Computed values

rhombohedral SnCdO3, +2% [11-20] uniaxial strain / HSE06 hybrid DFT / mean atomic volume: 13.1 Å3/atom
SnNbHf2S8 (P2/m, monoclinic), -2% [001] uniaxial strain / r2SCAN+D3(BJ) / mean atomic volume: 21.5 Å3/atom
C14H4Te12 (P-1, triclinic), 4.5 GPa / HSE06+D3(BJ) / mean atomic volume: 16.6 Å3/atom
HgZnAg2Pd4 (P4/mmm, tetragonal) / DFT (PBEsol) / mean atomic volume: 15.5 Å3/atom
Al5Cu3Pt2 (P4/mmm, tetragonal), +2.4% [110] uniaxial strain / MACE-MPA-0 (machine-learned potential) / mean atomic volume: 13.9 Å3/atom
Ni8Fe2Mn (C2/m, monoclinic), +2.4% [100] uniaxial strain / PET-OMat-S (machine-learned potential) / mean atomic volume: 11.2 Å3/atom
Co2FeNiS6 (R3) / SevenNet-l3i5 (machine-learned potential) / mean atomic volume: 14.2 Å3/atom
CoPd2PtTe6 (R-3), at 0.5 GPa / MACE-MPA-0 (machine-learned potential) / mean atomic volume: 23.5 Å3/atom
413 MAX phase AlTi4N3, (10-10) in-plane biaxial strain of +3% / HSE06 hybrid DFT / mean atomic volume: 11.6 Å3/atom; vs expt.: unstrained AlTi4N3 (P63/mmc): volume 11.33 Å³/atom (diffraction)
InAuPdZr (F-43m, cubic), (111) in-plane biaxial strain of -1% / DFT (PBEsol) / mean atomic volume: 17.9 Å3/atom
AlGa3Se3S (P3m1, trigonal), (0001) in-plane biaxial strain of -0.75% / r2SCAN+D3(BJ) / mean atomic volume: 23.5 Å3/atom
Sr4SSe3 (P4/mmm, tetragonal) / r2SCAN meta-GGA / mean atomic volume: 30.1 Å3/atom
Cd4CaSr5 (P4/mmm, tetragonal), (001) in-plane biaxial strain of -1% / r2SCAN meta-GGA / mean atomic volume: 35.7 Å3/atom
Al2Ga3N4Sb (Cm, monoclinic) / MACE-MPA-0 (machine-learned potential) / mean atomic volume: 13.8 Å3/atom
Cu5NiRh4 (P3m1, trigonal) / r2SCAN meta-GGA / mean atomic volume: 12.6 Å3/atom
CdAl2C (P63/mmc) / r2SCAN meta-GGA / mean atomic volume: 14.4 Å3/atom
IrSr2CdO5 (Immm, orthorhombic) / r2SCAN meta-GGA / mean atomic volume: 14.5 Å3/atom
calomel (HgCl) / rev-vdW-DF2 / mean atomic volume: 27.9 Å3/atom; vs expt.: volume 27.35 Å³/atom (diffraction)
SnZrSi2O8 (I-4, tetragonal), (001) in-plane biaxial strain of -3% / r2SCAN meta-GGA / mean atomic volume: 9.6 Å3/atom
Al3MgSr2 (Cm, monoclinic) / vdW-DF3-opt1 / mean atomic volume: 26.2 Å3/atom; vs expt.: Al3MgSr2 (P63/mmc): volume 29.69 Å³/atom (293 K, diffraction)
RhBaRbF6 (F-43m, cubic) / PET-MAD-S 1.6 (machine-learned potential) / mean atomic volume: 15.6 Å3/atom
C16H8F6O6S2 (P-1, triclinic), 3 GPa / r2SCAN+D4 / mean atomic volume: 9.6 Å3/atom; vs expt.: C16H8F6O6S2 (P-1) at ambient pressure: volume 11.34 Å³/atom (100 K, diffraction)
Tl2IrPO8 (Cmmm, orthorhombic) / DFT (PBEsol) / mean atomic volume: 11.8 Å3/atom
NiCo2Fe3Mn6 (Cm, monoclinic), Cm atomic arrangement with 33% mixed pairs / DFT (PBEsol) / mean atomic volume: 10.1 Å3/atom
Fe10CoPd (C2/m), -2% uniaxial strain along [010] / r2SCAN meta-GGA / mean atomic volume: 12.0 Å3/atom
Al2Ga6P5Sb3 (R3m, rhombohedral) / DFT (PBEsol) / mean atomic volume: 23.3 Å3/atom
AlCo4Mn2Ge (P4/mmm, tetragonal), -1.5% [001] uniaxial strain / PET-OMat-S (machine-learned potential) / mean atomic volume: 11.6 Å3/atom
NbLuSe4 (C2/c, monoclinic) / DFT (PBEsol) / mean atomic volume: 23.2 Å3/atom
MoMgBa2O6 (P4/mmm, tetragonal), P4/mmm atomic arrangement with 33% mixed pairs / r2SCAN meta-GGA / mean atomic volume: 13.5 Å3/atom
Al4Ga3InN8 (P3m1, trigonal) / SevenNet-0 (machine-learned potential) / mean atomic volume: 11.7 Å3/atom
ZrGe2 (P6222, hexagonal) / MS-B86bl / mean atomic volume: 18.0 Å3/atom; vs expt.: ZrGe2 (Cmcm): volume 17.78 Å³/atom (diffraction)
CoNi3Si8 (Cmmm), +1.5% biaxial strain in the (010) plane / SevenNet-l3i5 (machine-learned potential) / mean atomic volume: 13.2 Å3/atom